Computed values

Task: estimate the HSE result for Y2S2Se [C2/m].
Answer: ΔE_f -2.3 eV per atom

Q: What does DFT-LDA give for intermetallic BaPdGa6 [P4/mmm] (+2% biaxial strain parallel to (001), zero out-of-plane strain) (remark: doubtful)?
A: The average DOS within approximately ±0.2 eV of the Fermi level is 0.375 states/eV per atom.

Q: What does HSE give for Cu3AgGa2Al2Te8 [C2] (+1.6% biaxial strain parallel to (001), zero out-of-plane strain)?
A: The computed E_g is 0.9 eV.

Q: What does PET-OMat-S (machine-learned potential) give for CoAu6Al [P4/mmm] (remark: not the ground state)?
A: The Hill shear modulus is 18.14 GPa, the Young's modulus (Voigt–Reuss–Hill average) is 52.02 GPa, the elastic constant C11 is 148.6 GPa, the elastic constant C12 is 119.5 GPa, the elastic constant C13 is 124.2 GPa and the elastic constant C33 is 141.6 GPa.

Q: What does MACE-MPA-0 (machine-learned potential) give for CaZnPH [P63mc]?
A: The average volume per atom is 17 Å^3/atom.

Task: estimate the r2SCAN+rVV10 result for Ru5Rh [C2/m] (-2.4% biaxial strain in the (001) plane).
Answer: average DOS within approximately ±0.4 eV of the Fermi level 0.813 states/eV per atom

Task: estimate the GGA-PBEsol result for silver chromium telluride (AgCrTe2) [Cm] (remark: not the ground state).
Answer: maximum spin magnetic moment on a single atom 2.725 Bohr magnetons

Task: estimate the r2SCAN+rVV10 result for lanthanum cobalt aluminum oxide (La2CoAlO6) [R-3].
Answer: ΔE_f -3.2 eV per atom

Q: What does BLYP+D3(BJ) give for GaB4As3PSb [P1] (at 6 GPa)?
A: The hole effective mass m_h* harmonically averaged over directions is 0.240 m0.

Experiment gives Cu3Sn (Cmcm) a volume of 14.29 Å³/atom (293 K, diffraction).
Task: estimate the BEEF-vdW result for D03 Cu3Sn.
Answer: average volume per atom 15 Å^3/atom

Q: What does SOGGA give for Hf2TiVO8 [Pmmm] (remark: doubtful: it includes the strain energy of another functional's geometry)?
A: The ΔE vs. Imm2 order is 14.10 meV atom⁻¹.

Q: What does GGA-PBEsol give for lanthanum indium gallium nitride (La4InGaN2) [P-6m2]?
A: The elastic constant C33 is 102.5 GPa, the elastic constant C44 is 12.53 GPa, the ν_VRH is 0.392, the isotropic aggregate V_P is 3.486 km s⁻¹, the v_t (polycrystal) is 1.471 km s⁻¹ and the θ_D^el is 172.1 K.

Task: estimate the BEEF-vdW result for ZrVS3Se [Pm].
Answer: net magnetic moment μ 0.2 Bohr magnetons per atom

Task: estimate the r²SCAN result for InSb3Al4N8 [R3m] (cell parameters taken from InGa3Al4N8).
Answer: mean NN distance 1.888 angstrom and average nearest-neighbor distance at the 4-coordinate Sb site 2.122 angstrom

Task: estimate the DFT-LDA result for CaMgGe [P-62m].
Answer: lowest zone-center optical phonon frequency (negative if imaginary) 117.8 cm^-1, optical reflectivity at a wavelength of 589 nm 61.44 %, index of refraction at 589 nm 4.067, extinction coefficient at 589 nm 4.063, index of refraction at 193 nm 0.808 and extinction coefficient at 193 nm 1.774

Q: What does HSE give for intermetallic La4CoRh5Sn4 [Pm]?
A: The computed E_g is 0.0 eV.

Q: What does HSE give for zinc indium gallium germanide (Zn2In2GaGe) [P1] (-1.6% equibiaxial strain in (001))?
A: The computed E_g is 0.0 eV.

Q: What does GGA-PBEsol give for magnesium scandium aluminum telluride (MgScAlTe4) [I-4] (remark: without LO-TO splitting)?
A: The maximum zone-center phonon frequency (no LO-TO splitting) is 319 cm^-1.

Task: estimate the MACE-MPA-0 (machine-learned potential) result for Zr2MoSiC4 [P3m1].
Answer: compression modulus 160 GPa

Task: estimate the r²SCAN result for Cd2SnGeP3As [Pm].
Answer: average DOS within approximately ±0.4 eV of the Fermi level 0.157 states/eV per atom and ΔE vs. P1 order 84.32 meV atom⁻¹

Q: What does GGA-PBEsol give for Zr2Pd2InP [I-42d] (+2.25% biaxial strain in the (100) plane, other dimensions held)?
A: The median energy of optical excitations is 2.293 eV, the energy relative to the unstrained structure is 17.35 meV atom⁻¹ and the average in-plane normal stress (+ tensile, − compressive) is 6.088 GPa.

Task: estimate the DFT-LDA result for W3GaC2 [P63/mmc].
Answer: average DOS within approximately ±0.4 eV of the Fermi level 0.582 states/eV per atom

Task: estimate the rSCAN result for B20 CrGe [P213] (-1% biaxial strain in the (001) plane).
Answer: computed E_g 0.0 eV

Task: estimate the r²SCAN result for PbTi3O7 [P21/m] (+1.5% uniaxial strain along [010]).
Answer: average volume per atom 12 Å^3/atom

Q: What does r²SCAN give for V4InC2As [P-6m2]?
A: The ΔE_f is -0.6 eV per atom.

Task: estimate the TASK result for SrCaZn2Cl8 [I-4].
Answer: median energy of optical excitations 12.12 eV

Q: What does r²SCAN give for niobium molybdenum oxide (Nb2MoO6) [P3]?
A: The average volume per atom is 11 Å^3/atom.

Q: What does PBEsol+SOC give for intermetallic CoV [Pm-3m]?
A: The computed E_g is 0.0 eV.

Task: estimate the WC result for CsMnC3N3 [Fm-3m].
Answer: net magnetic moment μ 0.1 Bohr magnetons per atom

Task: estimate the GGA-PBEsol result for intermetallic MoWRh2Co4 [Amm2].
Answer: ΔE_f -0.1 eV per atom

In the lab, unstrained Ni3Sn (Pm-3m) shows a volume of 13.03 Å³/atom (diffraction).
Q: What does GGA-PBEsol give for L12 Ni3Sn (-2.4% axial strain in the [001] direction)?
A: The average volume per atom is 12 Å^3/atom.

Task: estimate the r2SCAN+rVV10 result for BaPdPO6 [P312].
Answer: ΔE_f -1.8 eV per atom